DFT results

formula, space group, functional, result, measured
Ca2N, P-3m1, r2SCAN meta-GGA, atomic volume 24 A^3/atom, "Ca2N (R-3m): volume = 24.02 Å³/atom (298 K, diffraction)"
K3AlF6, Fm-3m, r2SCAN+rVV10, lowest optical phonon frequency at Γ -86 cm-1; highest zone-centre vibrational frequency including the LO shift 678 cm-1, -
Cd3AsSeCl, Cm, r2SCAN meta-GGA, electron effective mass in the lightest direction 0.09 m_e; m*_e along the heaviest axis 0.15 m_e; DOS effective mass of electrons m_de 0.11 m_e; interband spacing to the next-higher band at the electron band edge 2.76 eV; closest approach in energy of the next band to the lowest conduction band in the vicinity of the CBM 2.63 eV; absolute CBM offset between spin channels 0.00 eV, -
RbScSe2, R-3m, HSE06 hybrid DFT, "calculated smallest direct band-gap energy E_g,dir 3.12 eV", -
AuCl, Cmme, r2SCAN+rVV10, atomic volume 24 A^3/atom, -
Cl2Rh4Ru2Y7, I4/mmm, "r2SCAN+rVV10, from the Fermi surface", directionally averaged Drude plasma energy 3.31 eV, -
AgLaSb2, P4/nmm, r2SCAN meta-GGA, atomic volume 27 A^3/atom, -
Ca2CdLi6O6, R-3, r2SCAN meta-GGA, atomic volume 10 A^3/atom, -
GeLi2S4Sr, I-42m, r2SCAN+rVV10, heat of formation -1.4 eV per atom, -
InZr, P4/mmm, r2SCAN meta-GGA, magnetic moment per atom 0.0 Bohr magnetons per atom, -
Cs3O4V, I-43m, HSE06 hybrid DFT, calculated bandgap 5.6 eV, -
HfO3Pb, R3m, "r2SCAN, of the electrons alone, at long wavelengths", refr. index 2.317; linear birefringence 0.034, -
P2Pd3S2Se6, P-3m1, r2SCAN+rVV10, heat of formation -0.3 eV per atom, -
AsIrTe, P213, r2SCAN+D4, magnetic moment per atom 0.0 Bohr magnetons per atom, -
cubic antiperovskite Ca3NP, -, DD-r2SCANH, calculated bandgap 1.9 eV, -
GaLa3O, Pm-3m, isotropic Eliashberg theory in PBEsol, isotropic Eliashberg T_c 0.2 K, -